DFT results

YCu₂Si in Cmcm, No. 63 was studied in PET-OMAD-S (machine-learned potential), where its formation enthalpy equals -0.50 eV per atom.
YMnFeGe₂ in I4̄m2, No. 119 (+1.5% (001) biaxial strain, out-of-plane dimension fixed) was studied in LDA, where its net magnetization equals 0.54 μB per atom.
GaAl4Sb2As3 in I-4m2 was studied in PBEsol+D3(BJ), where its theoretical minimum direct band gap equals 0.734 eV.
CaInAlSe4 in I-4 (+1% biaxial strain in the (100) plane) was studied in GGA-PBEsol, where its mean atomic volume equals 27.9 Å³ per atom.
α-CF4 in C2/c (at 4 GPa) was studied in rVV10 (remark: doubtful), where its direction-averaged hole mass mh (harmonic mean) equals 5.857 mₑ.
cadmium tin diphosphide in P4̄m2, No. 115 was studied in r²SCAN, where its configurational energy (I4̄2d ordering taken as zero) equals 24.74 meV atom⁻¹.
Within r2SCAN+D4, C₈H₂₆Al₂N₄ in P1̄, No. 2 (external pressure of 4.5 GPa) is found to have a CBM effective mass of 1.34 mₑ.
Within LDA, TiMnTe₈ in P422, No. 89 (remark: doubtful: it includes the strain energy of another functional's geometry) is found to have a formation enthalpy of -0.08 eV per atom.
CoNi₇ in P6̄m2, No. 187 was studied in GGA-PBEsol (remark: without LO-TO splitting), where its highest-frequency Γ mode without LO–TO splitting equals 305 cm^-1.
Sn₂S₃Se in P1̄, No. 2 was studied in r2SCAN+D3(BJ), where its mean atomic volume equals 24.1 Å³ per atom.
IrRh₆Cd in P4/mmm, No. 123 was studied in r2SCAN+SOC (remark: doubtful: the average over energy may be far from the value at the Fermi level itself, and can even change the other way), where its density of states N(E) averaged over approximately EF ± 0.2 eV equals 1.014 states/eV per atom.
Within MACE-MPA-0 (machine-learned potential), RbPbBr3 in R-3c is found to have a formation enthalpy of -1.43 eV per atom.
RuCoNi₂Si₈ in R3̄m, No. 166 (external pressure of 12 GPa) was studied in r²SCAN, where its unit cell dimension a equals 3.732 angstrom, its c-axis length equals 37.36 angstrom, its volumetric mass density equals 5.550 g cm⁻³, its average nearest-neighbour interatomic distance equals 2.275 angstrom, its shortest Si nearest-neighbour distance equals 2.233 angstrom and its maximum first-shell bond length around silicon equals 2.879 angstrom.
ZrIr₈ in I4/mmm, No. 139 was studied in LAK, where its density of states N(E) averaged over approximately EF ± 0.2 eV equals 1.069 states/eV per atom.
Within r²SCAN, La8Cu2Ag in C2/m (-2.4% biaxial strain in the (010) plane) is found to have a mean atomic volume of 29.9 Å³ per atom.
Fe₄Ti₃Si in Im3̄m, No. 229 was studied in r²SCAN, where its mean atomic volume equals 12.0 Å³ per atom.
Within r²SCAN, FeMnSb₂O₈ in Cmmm, No. 65 is found to have a density of states N(E) averaged over approximately EF ± 0.4 eV of 0.150 states/eV per atom, a spin polarization near the Fermi level of -25.96 % and a largest single-site spin moment (m_max) of 4.158 Bohr magnetons.
Within PET-OMat-S (machine-learned potential), Ta₂RuCo₃ in R3̄m, No. 166 is found to have a lowest zone-centre optic mode frequency (negative when imaginary) of -63.56 cm^-1.
Pt₃Ag₇ in C2/m, No. 12 (+1.5% biaxial strain parallel to (001)) was studied in EAM (force field), where its strain energy equals 4.067 meV atom⁻¹ and its average in-plane stress (σxx + σyy)/2 (tensile > 0) equals 2.680 GPa.
SnHg₂Zn₃Te₆ in C2, No. 5 was studied in HSE, where its theoretical bandgap energy equals 0.00 eV.
Cr₅Co in Cmmm, No. 65 (lattice fixed to that of V₅Co) was studied in GGA-PBEsol, where its net magnetization equals 0.44 μB per atom.
Ni₃Ag₂Cu₂ in C2/m, No. 12 was studied in EAM (force field) (remark: without LO-TO splitting), where its highest-frequency Γ mode without LO–TO splitting equals 222 cm^-1.
Within MS1, MgAgAs-type ErNiSb is found to have a density of states N(E) averaged over approximately EF ± 0.2 eV of 1.770 states/eV per atom, a Fermi velocity averaged over the Fermi surface of 0.188 10⁵ m/s, a spin polarization near the Fermi level of -98.83 % and a largest single-site spin moment (m_max) of 2.849 Bohr magnetons.
Within MACE-MPA-0 (machine-learned potential), La₃YIn₄ in P4/mmm, No. 123 (+1.5% uniaxial strain parallel to [100]) is found to have a mean atomic volume of 30.0 Å³ per atom.
Within PBEsol+SOC, L12 TiCo3 in Pm-3m (+1.5% uniaxial strain along [111]) is found to have a theoretical bandgap energy of 0.00 eV.
Within PET-OMat-S (machine-learned potential), Ir2Rh4Al3Sn3 in Pmmm is found to have a K0 of 170 GPa.
Within r2SCAN-L, ScPd₄ZnGa₂ in Immm, No. 71 (remark: doubtful: it includes the strain energy of another functional's geometry) is found to have a formation enthalpy of -0.65 eV per atom.
Within sX-LDA, ScSi2 in Fm-3m (remark: doubtful: it includes the strain energy of another functional's geometry) is found to have an energy relative to the Cmcm phase of 681.7 meV atom⁻¹.
CoIr₂PdGe₄ in Pm, No. 6 was studied in GGA-PBEsol, where its density of states N(E) averaged over approximately EF ± 0.2 eV equals 0.361 states/eV per atom.
Within r2SCAN+rVV10, molybdic oxide in P6/mmm, No. 191 is found to have a mean atomic volume of 10.5 Å³ per atom. As measured, MoO3 (Pnma) has a volume of 12.69 Å³/atom (diffraction).
Within r²SCAN, Ca₂MgHgAs₄ in I4̄m2, No. 119 is found to have a mean atomic volume of 22.7 Å³ per atom.
C3H12GaN in R3m was studied in r2SCAN+D4, where its mean atomic volume equals 9.3 Å³ per atom. Measurements on it find a volume of 9.78 Å³/atom (150 K, diffraction).